Computed values

| Compound | Symmetry | System | Theory | Remark | Result | measured |
|---|---|---|---|---|---|---|
| monoclinic Hf5N5Sc | C2/m | neutral vacancy on the nitrogen sublattice (VN), in the nitrogen-rich limit | r²SCAN | - | defect formation energy 4.00 eV | - |
| monoclinic Ag8Al3 | C2/m | - | r²SCAN | - | elastic shear modulus 25 GPa; Young's modulus (Y) 69 GPa | - |
| (310)-oriented tetragonal GaTa2 surface | I4/mcm | - | r²SCAN | - | work function 3.96 eV | - |
| NbSi | Pnma | (210) surface, slab: large | the study of adsorption in BEEF-vdW (on RPBE's structures) | - | σ_BEEF-vdW(ΔE_ads(H)) 0.06 eV; σ_BEEF-vdW(ΔE_ads(N)) 0.23 eV; BEEF-vdW ensemble uncertainty in the adsorption energy difference between H and N 0.23 eV | - |
| monoclinic GeO4Sn | P2_1/c | - | DD-r²SCANH with spin-orbit coupling | - | theoretical Eg 4.18 eV | - |
| La3AgSiS7 | P63 | - | r²SCAN | - | magnetic moment per atom 0.00 Bohr magnetons per atom | - |
| Nb6Cr7 | R-3m | - | r²SCAN | the magnetic order is undecided | magnetic moment per atom 0.02 Bohr magnetons per atom | - |
| (150)-oriented orthorhombic OSc4Y surface | Cmcm | - | r²SCAN | - | work function 3.65 eV | - |
| (10-14)-oriented rhombohedral Bi2SeSn surface | R-3m | - | r²SCAN+rVV10 | perhaps lowered by a distortion | surface energy per unit area 0.46 J/m^2 | - |
| orthorhombic silicon monoselenide (SiSe) | Cmc2_1 | - | r²SCAN | - | magnetic moment per atom 0.00 Bohr magnetons per atom | - |
| monoclinic BiLa3O2 | C2/m | - | r²SCAN+rVV10 | - | magnetic moment per atom 0.16 Bohr magnetons per atom | - |
| (010)-oriented orthorhombic Cu7S4 surface | Pnma | - | r²SCAN | - | work function 5.38 eV | - |
| orthorhombic GdLiO2 | Pnma | - | a search for hops corrected in HSE06 (with a learned potential, which alone relaxed some or all structures) | here with no correction for the supercell's size | HSE06 hydrogen interstitial migration energy for three-dimensional diffusion 0.788 eV | - |
| Zr2V3Si4 | Pnma | (121) surface | r²SCAN | - | surface energy per unit area 2.30 J/m^2 | - |
| BeTe | F-43m | - | HSE06 with spin-orbit coupling where it matters, averaged at 300 K, over all directions | - | HSE06 mean hole effective mass mh* 0.37 m₀ | - |
| hexagonal LaPtSn | P-62m | - | r²SCAN | - | average volume per atom 23.9 Å^3/atom | LaPtSn (Pnma): volume 23.63 Å³/atom (diffraction) |